Calculated properties

PBEsol run on TiWCo4 in F-43m, #216 finished: density of states within about 0.2 eV of the Fermi level = 1.588 states/eV per atom, spin polarisation near the Fermi level = -16.31 %, largest spin moment on one atom = 0.428 μB
HSE06@PBE run on La2PbS4 in I-42d, #122 finished: computed band gap = 3.34 eV
HSE06 run on TiSe2, freestanding sheet, cell parameters taken from HfSe2 finished: ionization energy = 5.85 eV
HSE06 run on MoS2, sheet, +1.5% biaxial strain in its plane finished: computed band gap = 2.02 eV
PBEsol run on La2NbVO8 in I-4 finished: density = 5.603 g/cm³, mean distance to the nearest neighbour = 1.902 Å, lattice constant a = 5.284 Å, lattice constant c = 11.67 Å, mean distance from the La site to its 8 nearest neighbours = 2.495 Å
PBEsol run on cubic SrZrO3 (remark: doubtful) finished: hole mass (harmonic mean over directions) = 1.237 m_e
PBEsol run on ordered Hf0.25Ti0.75O2 in Cm, #8, under biaxial strain of +3.6% in the (001) plane, other dimensions fixed finished: hole mass (harmonic mean over directions) = 1.518 m_e, mean in-plane stress, positive in tension = 11.70 GPa
PBE run on Ag3Sn in P-6m2, #187 (remark: doubtful: it includes the strain energy of another functional's geometry) finished: formation energy = 0.15 eV/atom; vs experiment: Ag3Sn (Pmmn): formation enthalpy -18.8 kJ/mol (extrapolated from measurements at 327 to 427 K, at 298 K, by electromotive force measurements)
LDA run on alpha-SnO in P4/nmm, #129, (001) biaxial strain, ε = +0.5% (remark: doubtful: the gap is so narrow that the bands may be crossed or inverted) finished: computed smallest direct gap = 1.859 eV; vs experiment: unstrained SnO (P4/nmm): smallest direct gap 2.27 eV
optB88-vdW run on VReS4 in P-3m1, #164 finished: net magnetic moment = 0.10 μB/atom
r2SCAN run on ordered GaP0.2Sb0.8 in P4/mmm, #123, pressure: 3 GPa finished: volume = 20.6 Å³/atom
PBE0 run on wurtzite InSb, pressure: 0.5 GPa (remark: doubtful: the run may have ended in a false, metastable or unconverged electronic or spin state) finished: computed band gap = 0.59 eV; vs experiment: InSb (zincblende, F-43m) at ambient pressure: band gap 0.18 eV (298 K)
PBEsol run on InGa2P2As in P3m1, #156, pressure: 2 GPa (remark: without LO-TO splitting) finished: highest zone-center phonon frequency = 362 cm-1
PBEsol run on TlVCGe in R3m, #160 finished: formation energy = 0.95 eV/atom
PBE run on LiBeAs in P4/nmm, +0.75% biaxial strain in the (110) plane finished: static dielectric constant = 16.4
PBE run on TaSiC2 in P3m1, #156 finished: volume = 12.5 Å³/atom
GFN1-xTB (tight binding) run on h-BN in P63/mmc, +1.2% uniaxial strain along [11-20] finished: computed smallest direct gap = 3.314 eV; vs experiment: BN (hexagonal (layered), P63/mmc): smallest direct gap 6.42 eV (film, 300 K, photocurrent excitation spectroscopy)
PBE+D3(BJ) run on InGaO3 in P6_3/mmc, #194 finished: bulk modulus = 173 GPa
PBE run on InIr in Pm-3m (remark: without LO-TO splitting) finished: highest zone-center phonon frequency = 153 cm-1
PBEsol run on ordered Hf0.5Ti0.5Mo0.5W0.5O4 in Pm, #6 finished: formation energy = -2.58 eV/atom
optB88-vdW run on NbSbCl in P3m1, #156 finished: density of states within about 0.2 eV of the Fermi level = 0.575 states/eV per atom, mean Fermi velocity = 4.017 10⁵ m/s
PBE0@PBE run on In2O2ClBr in Pmm2, +2.25% shear strain between [100] and [001] finished: computed band gap = 3.89 eV
CHGNet 0.3.0 (machine-learned potential) run on güggenite (MgCu2O3), (001) biaxial strain, ε = +1.5% finished: volume = 10.5 Å³/atom; vs experiment: unstrained MgCu2O3 (Pmmn): volume 9.94 Å³/atom (diffraction)
PET-OMat-S (machine-learned potential) run on Fe6PtAg in P4/mmm, #123 (remark: doubtful: it relaxed to a cell whose proportions differ from the given one's by over 8%) finished: shear modulus (Hill average) = 46.84 GPa, Young's modulus (Hill average) = 125.5 GPa, elastic constant C11 = 188.8 GPa, elastic constant C12 = 69.43 GPa, elastic constant C13 = 127.5 GPa, elastic constant C33 = 160.8 GPa
PBEsol run on WReO6 in P4/mmm, #123 finished: elastic Debye temperature = 592.3 K
PBE run on Nb2CoFeS2 in Pm, #6 finished: density = 6.724 g/cm³, mean distance to the nearest neighbour = 2.351 Å, lattice constant a = 4.944 Å, lattice constant b = 3.295 Å, lattice constant c = 5.949 Å, β of the conventional cell = 111.7 °
LDA run on CoCl2 in P-3m1, #164, cell parameters taken from CoBr2 finished: net magnetic moment = 1.00 μB/atom
PBE run on Ag3CuCl4 in R-3m, #166 (remark: doubtful: the gap is so narrow that the bands may be crossed or inverted) finished: computed band gap = 0.02 eV
r2SCAN run on MgSn in R-3m finished: computed band gap = 0.00 eV
rSCAN run on GaB5As6 in Pmm2, #25 finished: computed band gap = 0.56 eV
AM05 run on B2 TiCo (remark: doubtful) finished: volume = 12.6 Å³/atom
r2SCAN run on Tl2S, sheet finished: electron affinity = 3.08 eV